Computed values

1. Mo3Nb2Hf (space group Amm2): HSE12s density of electronic states g(E) within roughly 0.2 eV on either side of the Fermi level 0.765 states/eV per atom
2. AlBiS2 (space group P2/c): GGA-PBEsol density of electronic states g(E) within roughly 0.2 eV on either side of the Fermi level 0.124 states/eV per atom
3. SrCaPt2Ga (space group Imm2): HSE density of electronic states g(E) within roughly 0.2 eV on either side of the Fermi level 0.287 states/eV per atom, modulus of rigidity (Hill average) 35.20 GPa, Hill Young's modulus E_H 91.05 GPa, Poisson's ratio (Voigt–Reuss–Hill average) 0.293, polycrystalline longitudinal elastic wave velocity v_l 3.737 km s⁻¹, transverse wave speed c_T in a polycrystalline solid 2.022 km s⁻¹
4. IrTi (space group Cmmm): r²SCAN density of electronic states g(E) within roughly 0.2 eV on either side of the Fermi level 0.648 states/eV per atom, mean Fermi velocity ⟨v_F⟩ 3.723 10⁵ m/s
5. γ′-Co4N, +1.6% biaxial strain in the (001) plane: r²SCAN+rVV10 density of electronic states g(E) within roughly 0.2 eV on either side of the Fermi level 0.953 states/eV per atom, spin polarization near the Fermi level -79.31 %, largest local spin magnetic moment μ_spin 2.109 μ_B, strain energy per atom 7.320 meV atom⁻¹, mean in-plane stress σ_∥ (positive = tensile) 7.139 GPa; vs observed: Co4N (Pm-3m): ordered moment 1.48 μB (film, for Co, 300 K, XMCD)
6. Bi3Ba2 (space group Immm), +2% biaxial strain in the (001) plane: v2-sregTM density of electronic states g(E) within roughly 0.2 eV on either side of the Fermi level 0.487 states/eV per atom
7. V4FeW3 (space group Im-3m), +1.8% shear strain between [110] and [001]: r²SCAN density of electronic states g(E) within roughly 0.2 eV on either side of the Fermi level 0.470 states/eV per atom, strain energy per atom 1.035 meV atom⁻¹, shearing stress 1.440 GPa
8. SnSi2Ge3 (space group P3m1), -1.5% biaxial strain in the (0001) plane: GGA-PBEsol density of electronic states g(E) within roughly 0.2 eV on either side of the Fermi level 0.125 states/eV per atom, strain energy per atom 5.333 meV atom⁻¹, mean in-plane stress σ_∥ (positive = tensile) -2.292 GPa
9. NbCo2Cu (space group Fm-3m), +1.5% biaxial strain in the (001) plane: AM05 density of electronic states g(E) within roughly 0.2 eV on either side of the Fermi level 0.382 states/eV per atom, mean Fermi velocity ⟨v_F⟩ 3.514 10⁵ m/s, strain energy per atom 2.470 meV atom⁻¹, mean in-plane stress σ_∥ (positive = tensile) 2.249 GPa
10. AlW2MoN4 (space group P3m1): HSE density of electronic states g(E) within roughly 0.2 eV on either side of the Fermi level 0.413 states/eV per atom
11. Ti2Nb2TaN5 (space group P3m1), on the lattice of TaNb2V2N5: optB88-vdW density of electronic states g(E) within roughly 0.2 eV on either side of the Fermi level 0.489 states/eV per atom
12. HgRuMo (space group I4mm): LDA density of electronic states g(E) within roughly 0.2 eV on either side of the Fermi level 0.750 states/eV per atom, mean Fermi velocity ⟨v_F⟩ 4.299 10⁵ m/s
13. Nb2Hf2CN2 (space group Imm2): HSE density of electronic states g(E) within roughly 0.2 eV on either side of the Fermi level 0.246 states/eV per atom, modulus of rigidity (Hill average) 149.4 GPa, Hill Young's modulus E_H 375.0 GPa, Poisson's ratio (Voigt–Reuss–Hill average) 0.255, polycrystalline longitudinal elastic wave velocity v_l 6.472 km s⁻¹, transverse wave speed c_T in a polycrystalline solid 3.709 km s⁻¹
14. HfTiSb (space group I4mm): r²SCAN density of electronic states g(E) within roughly 0.2 eV on either side of the Fermi level 0.984 states/eV per atom, mean Fermi velocity ⟨v_F⟩ 2.239 10⁵ m/s, direction-averaged Drude plasma frequency 2.945 eV, bare in-plane plasma frequency ω_p,ab 2.662 eV, intraband plasma frequency ω_p (E ∥ c) 3.442 eV, orientationally averaged ρλ figure of merit 14.74 10⁻¹⁶ Ω m²
15. InPdBa (space group P-6m2): LDA density of electronic states g(E) within roughly 0.2 eV on either side of the Fermi level 0.734 states/eV per atom, mean Fermi velocity ⟨v_F⟩ 4.808 10⁵ m/s, stiffness matrix element C11 78.55 GPa, stiffness matrix element C12 81.42 GPa, stiffness matrix element C13 34.56 GPa, stiffness matrix element C33 46.62 GPa
16. ZnAuZr (space group P6_3/mmc): GGA-PBEsol density of electronic states g(E) within roughly 0.2 eV on either side of the Fermi level 0.456 states/eV per atom, modulus of rigidity (Hill average) 55.59 GPa, Hill Young's modulus E_H 147.0 GPa, direction-averaged Drude plasma frequency 5.280 eV, bare in-plane plasma frequency ω_p,ab 3.408 eV, intraband plasma frequency ω_p (E ∥ c) 7.772 eV
17. 1T-TiTe2, +1.5% shear strain between [1-100] and [0001]: rVV10 density of electronic states g(E) within roughly 0.2 eV on either side of the Fermi level 0.521 states/eV per atom, mean Fermi velocity ⟨v_F⟩ 3.702 10⁵ m/s, strain energy per atom 0.299 meV atom⁻¹, shearing stress 0.224 GPa
18. MgYCu2Ga2 (space group P-3m1): WC density of electronic states g(E) within roughly 0.2 eV on either side of the Fermi level 0.492 states/eV per atom
19. WTaSi2C4 (space group P3m1): r²SCAN+SOC density of electronic states g(E) within roughly 0.2 eV on either side of the Fermi level 0.299 states/eV per atom
20. Ni2SrBaSi2 (space group P4mm), on the lattice of BaCaNi2Si2: vdW-DF3-opt2 density of electronic states g(E) within roughly 0.2 eV on either side of the Fermi level 0.754 states/eV per atom
21. TiHf2Se6 (space group P-3m1), on the lattice of Hf2TiS6: MS2 density of electronic states g(E) within roughly 0.2 eV on either side of the Fermi level 0.148 states/eV per atom
22. RuRh5 (space group Cmmm): r²SCAN+rVV10 density of electronic states g(E) within roughly 0.2 eV on either side of the Fermi level 1.067 states/eV per atom
23. Rh2In2Sn (space group P-3m1), -3% biaxial strain in the (0001) plane: BLYP density of electronic states g(E) within roughly 0.2 eV on either side of the Fermi level 0.581 states/eV per atom, mean in-plane stress σ_∥ (positive = tensile) -2.358 GPa
24. ReRbCl6 (space group R-3), +0.5% biaxial strain in the (10-10) plane: r²SCAN density of electronic states g(E) within roughly 0.2 eV on either side of the Fermi level 0.530 states/eV per atom, spin polarization near the Fermi level 100 %, largest local spin magnetic moment μ_spin 1.414 μ_B, strain energy per atom 0.106 meV atom⁻¹, mean in-plane stress σ_∥ (positive = tensile) 0.120 GPa